Calculations on $\mathrm{V_{Se}}$[0] (site 2 of 5) in Ta$_{2}$Sn$_{3}$Se$_{10}$ in P$\bar{1}$, #2 (30-atom supercell, referenced to the pure elements) with vdW-DF-cx (remark: doubtful: it includes the strain energy of another functional's geometry) yield a formation energy of 2.26 eV.

With DFT-r2SCAN, we obtain for NbMo in Pm-3m a mean density of states in a window of roughly ±0.4 eV centred on E$_{F}$ of 0.661 states/eV per atom.

Calculations on the (11$\bar{2}$0) face of Hg$_{2}$ZnSTe$_{2}$ in P3m1, #156 (4.4 Å thick layer) with HSEsol yield an E$_{vac}$ − E$_{CBM}$ of 3.56 eV.

Calculations on the (110) face of TiRh$_{5}$Ga$_{4}$ in P4/mmm, #123 (8.3 Å thick layer) with DFT-r2SCAN yield a work function of 4.74 eV.

Calculations on the (001) face of NbNiSi in Pnma, #62 (10.5 Å thick layer) with vdW-DF-cx (remark: doubtful: it includes the strain energy of another functional's geometry) yield a specific surface energy of 3.20 J/m^2.

Calculations on In$_{12}$Al$_{11}$GeP$_{20}$Sb$_{4}$ in P3m1, #156 with r²SCAN+SOC yield a mean density of states in a window of roughly ±0.4 eV centred on E$_{F}$ of 0.077 states/eV per atom.

With OFR2, we obtain for Ca$_{2}$Ag$_{8}$BiSb in P$\bar{4}$m2, #115 a mean atomic volume of 20.6 Å³/atom.

Calculations on the (100) face of Ni$_{3}$Fe in P4/nmm, #129 (3.7 Å thick layer) with DFT-r2SCAN yield a mean distance to the closest neighbouring atom of 2.329 angstrom, a film thickness measured between the outermost atomic centers of 2.298 angstrom and a shortest interatomic distance of 2.253 angstrom.

Calculations on the (0001) surface of YAgSSe in R-3m (10.9 Å film) with DFT-HSE06 yield a specific surface energy of 0.31 J/m^2.

With DFT-HSE06, we obtain for ZrMoSi4C6 in Pmm2 a mean density of states in a window of roughly ±0.4 eV centred on E$_{F}$ of 0.132 states/eV per atom.

With DFT-HSE06, we obtain for melilite-type Be$_{2}$Pr$_{2}$GeO$_{7}$ (remark: not the ground state) a magnetic moment per atom of 0.33 μ_B/atom.

With BEEF-vdW, we obtain for CuAgMnSiS4 in I-4 a mean atomic volume of 20.5 Å³/atom.

In the lab, ZnTe (P63mc) shows a band gap of 2.3 eV (nanostructure, micro-photoluminescence of single nanowires at room temperature). Calculations on $\mathrm{Fe_{Zn}}$ in hexagonal ZnTe in P6$_{3}$mc, #186 (Fe doping level: 12.5%) with DFT-HSE06 yield a computed largest energy gap near the Fermi level of 1.824 eV, a computed energy separation between the highest filled and lowest empty states of 1.824 eV, a cell spin magnetic moment of 4 Bohr magnetons and a maximum spin magnetic moment on a single atom of 3.532 Bohr magnetons.

Calculations on ordered Hg$_{0.5}$Zn$_{0.5}$Se in Pna2$_{1}$, #33 with DFT-HSE06 yield a cell parameter a of 7.239 angstrom, a cell length b of 8.391 angstrom, a lattice constant c of 6.872 angstrom, a calculated density of 6.745 g/cm3, a mean distance to the closest neighbouring atom of 2.519 angstrom and a shortest interatomic distance of 2.468 angstrom.

With DFT-HSE06, we obtain for Sr$_{2}$ZnGa$_{2}$ in C2/m, #12 (remark: doubtful: it includes the strain energy of another functional's geometry) a formation energy per atom of -0.36 eV atom⁻¹.

Calculations on $\mathrm{Na_{Sr}}$ in Sr$_{3}$Al$_{3}$Ge$_{2}$SbO$_{14}$ in P321, #150 (substitution level 1/6) with optB88-vdW (remark: doubtful: it includes the strain energy of another functional's geometry) yield a substitution energy of 5.69 eV.